Simulation summary

We ran MACE-MPA-0 (machine-learned potential) on InNbPt (P6̄2m) and found that its atomic volume is 17.8 Å³/atom.
We ran vdW-DF2 on C₁₆H₄Br₄N₄ (P1̄) (biaxially strained by +1.2% in the (100) plane) and found that its calculated Eg is 1.61 eV.
We ran SCAN on CuCd2InS4 (Cm) and found that its ΔHf is -0.69 eV atom⁻¹.
When BiNbO₆Sr₂ (C2/m) is calculated with PBEsol, the atomic volume is 14.6 Å³/atom.
We ran r2SCAN on As₃N₅ (C2/c) (pressurized to 20 GPa) and found that its mh* (harmonic average over directions) is 0.975 m_e.
When NbIr2 (P6/mmm) is calculated with MACE-MPA-0 (machine-learned potential), the second-order elastic constant C44 is 29.61 GPa, the Voigt-Reuss-Hill Poisson ratio ν_VRH is 0.404, the longitudinal sound speed in the polycrystalline material is 4.614 km s⁻¹, the polycrystalline shear wave velocity is 1.853 km s⁻¹ and the Debye temperature derived from elastic moduli is 249.6 K.
We ran HSE06 on HfIn₂Rh₄Si (P4/mmm) (biaxially strained by +1% in the (001) plane) and found that its calculated Eg is 0.00 eV.
When CdHg₄SeTe₄ (Imm2) is calculated with PBEsol, the atomic volume is 33.2 Å³/atom.
We ran PBEsol on NaO₄Se (P1̄) and found that its bulk modulus B is 29 GPa.
When AlGa₃O₈Zn₂ (R3̄m) is calculated with MACE-MPA-0+D3(BJ) (machine-learned potential), the bulk modulus B is 179 GPa.
We ran rSCAN on LiNaS₂Zn (P3m1) (biaxially strained by +0.75% in the (0001) plane) and found that its atomic volume is 18.3 Å³/atom.
We ran PBEsol on AsCa₂Cs₂P (P4mm) and found that its conduction-band effective mass is 0.51 m_e.
When CoPt₇ (I4/mmm) (biaxially strained by -0.8% in the (001) plane) is calculated with PBEsol, the net magnetization is 0.43 μ_B/atom.
We ran PBEsol on Au₇Ni₂ (P3̄1m) and found that its second-order elastic constant C44 is 36.77 GPa, its Voigt-Reuss-Hill Poisson ratio ν_VRH is 0.408, its longitudinal sound speed in the polycrystalline material is 3.601 km s⁻¹, its polycrystalline shear wave velocity is 1.419 km s⁻¹ and its Debye temperature derived from elastic moduli is 191.3 K.
When N-Nb2O5 (C2/m) (+2% biaxial strain in the (001) plane) is calculated with r2SCAN, the atomic volume is 14.6 Å³/atom. As measured, unstrained Nb2O5 (C2/c) has a volume of 11.91 Å³/atom (diffraction).
When In₃S₄Se₂Y₃ (P1) is calculated with PBEsol, the ΔHf is -1.37 eV atom⁻¹.
We ran r2SCAN on C₄SiTa₂V (P3m1) and found that its theoretical density is 8.072 g/cm3, its average nearest-neighbor distance is 1.969 angstrom, its cell length a is 3.260 angstrom, its c is 10.93 angstrom and its average distance from the V site to its 4 nearest neighbors is 1.979 angstrom.
We ran PBE0-1/3 on Ca₂O₄Pt (Cmmm) and found that its calculated smallest direct gap is 5.078 eV.
We ran r2SCAN on Ni2GeSi (P4/nmm) and found that its DOS within ~0.2 eV of EF is 0.283 states/eV per atom.
When Bi₂Ca₂SeSr₂ (I4/mmm) is calculated with r2SCAN, the mh* (harmonic average over directions) is 0.244 m_e and the median of the energy distribution of optical transitions is 3.123 eV.
When Ca₃CoMn₂Ru₃Sb₆ (F222) is calculated with PBEsol (remark: doubtful), the atomic volume is 20.8 Å³/atom.
When Ti8SnGeN4O2 (Imm2) (-2.4% biaxial strain in the (001) plane) is calculated with r2SCAN, the DOS within ~0.4 eV of EF is 0.479 states/eV per atom and the mean in-plane stress σ∥ (positive = tensile) is -10.00 GPa.
When Br₆CdNi₂ (P3̄1m) is calculated with r2SCAN+rVV10+SOC, the calculated Eg is 1.73 eV.
We ran PBEsol on Hf3AgCu2Zn3 (P-62m) and found that its theoretical density is 11.14 g/cm3, its average nearest-neighbor distance is 2.601 angstrom, its cell length a is 6.945 angstrom, its c is 3.449 angstrom and its average distance from the Ag site to its 9 nearest neighbors is 2.670 angstrom.